compound & space group & case & method & computed minimum direct band gap [eV] & experiment \\
\hline
A-type Y2O3 & P-3m1 & +2% biaxial strain in the (11-20) plane & MS2 & 4.574 & unstrained Y2O3 (Ia-3): band gap 5.6 eV (approximate value) \\
ordered Mg0.5Zn0.5O & No. 166 & - & GLLB-SC & 5.495 & Mg0.5Zn0.5O (alloy, P63mc): band gap 4.5 eV (film) \\